Computed values

DFT (PBEsol) run on Al3NbPd6Ta2 [Cmmm, orthorhombic] finished: electronic DOS in a window of about ±0.4 eV centered on the Fermi energy = 0.599 states/eV per atom, isotropic shear modulus μ (Hill approximation) = 80.10 GPa, isotropic Young's modulus in the Voigt–Reuss–Hill (VRH) scheme = 211.9 GPa, maximum zone-centre vibrational frequency of the computational cell = 332.1 cm^-1, E_mix (ref. NbPd2Al and TaPd2Al, both P4/mmm) = -0.821 meV per atom, VRH Poisson's ratio = 0.323
DFT-LDA run on TaO2 [P-3m1] finished: frequency of the lowest Γ-point optical mode (negative values denote imaginary frequencies) = 337.7 cm^-1
HSE06+D3(BJ) run on TiWSSe3 [P3m1] finished: enthalpy of formation = -0.96 eV/atom
HSE06 hybrid DFT run on bismuth sulphide (Bi2S3) [R-3c, rhombohedral], -0.8% uniaxial deformation along [0001] (remark: without LO-TO splitting) finished: highest-frequency Γ mode without LO–TO splitting = 300 cm^-1
PET-MAD-S 1.6 (machine-learned potential) run on LiAg2AlF6 [Fm-3m] finished: K0 = 79 GPa
r2SCAN meta-GGA run on Cd3MgS2Se2 [R3m, rhombohedral], biaxial ε∥ = +2%, (0001) plane (remark: without LO-TO splitting) finished: highest-frequency Γ mode without LO–TO splitting = 293 cm^-1
r2SCAN+D3(BJ) run on SrTl2O2 [R-3m] finished: frequency of the lowest Γ-point optical mode (negative values denote imaginary frequencies) = 34.75 cm^-1, average lattice thermal conductivity at 300 K = 2.651 W/(m·K), lattice thermal conductivity perpendicular to the c axis at 300 K = 3.588 W/(m·K), κl,avg (300 K, no isotope scattering) = 2.658 W/(m·K)
HISS run on Mo4Nb3Ti [P4/mmm, tetragonal] finished: computed VBM–CBM gap = 0.00 eV
HSE06 hybrid DFT run on MgO2Zn [Pmmn, orthorhombic], biaxial ε∥ = +2%, (100) plane finished: computed minimum direct energy gap = 4.404 eV [observed: MgO2Zn (alloy, P63mc): band gap 4.5 eV (film)]
SevenNet-l3i5 (machine-learned potential) run on BaIrF6 [R-3m] (remark: without LO-TO splitting) finished: highest-frequency Γ mode without LO–TO splitting = 576 cm^-1
HSE06 hybrid DFT run on LaLiNaTe4Y [P2/m, monoclinic] (remark: doubtful: it includes the strain energy of another functional's geometry) finished: E_mix (ref. Li2LaYTe4 and Na2LaYTe4, both P2/m) = -1.148 meV per atom
rVV10 run on Br2GaI [P-1, triclinic], pressure: 4 GPa finished: frequency of the lowest Γ-point optical mode (negative values denote imaginary frequencies) = 41.04 cm^-1
HSE06 hybrid DFT run on AlMg2Pd2 [Immm, orthorhombic], uniaxial [001] strain of +1.5%, laterally clamped finished: electronic DOS in a window of about ±0.2 eV centered on the Fermi energy = 0.332 states/eV per atom, strain energy Es = 0.932 meV per atom, uniaxial tensile stress (negative in compression) = 1.427 GPa
PET-OMAD-S (machine-learned potential) run on BiPt2SbSc2 [P-4m2, tetragonal] finished: K0 = 112 GPa
DFT (PBEsol) run on Ag2SnTe4Zn [I-4, tetragonal], biaxial ε∥ = +2.25%, (001) plane finished: cell volume per atom = 31.6 A^3/atom
BEEF-vdW run on Y4Zr [I4/m, tetragonal] finished: electronic DOS in a window of about ±0.2 eV centered on the Fermi energy = 1.407 states/eV per atom